Computed values

Crystal, Space group, Method, Remark, V/N [A^3/atom], measured
alpha-PbO2-type GeO2, -, SevenNet-0 (machine-learned potential), -, 9.5, GeO2 (P42/mnm): volume 9.26 Å³/atom (diffraction)
zinc-blende CdS, F-43m, PET-MAD-S 1.6+D3(BJ) (machine-learned potential), -, 25.0, volume 24.81 Å³/atom (diffraction)
TiGe2SiO8, Pmmn, MACE-MPA-0 (machine-learned potential), -, 9.5, -
Rb2PdHgI6, I4/mmm, PBE, -, 43.6, -
CuPN2, I-42d, LDA, -, 9.3, -
9R-ZnS, R3m, PBE, -, 20.7, "ZnS (10-layer polytype, P63mc): volume 19.76 Å³/atom (diffraction)"
rhombohedral Sb, R-3m, PET-OMat-S (machine-learned potential), -, 32.0, "volume 29.99 Å³/atom (78 K, diffraction)"
ZrCoH3, Cmcm, r²SCAN+rVV10, doubtful, 7.9, -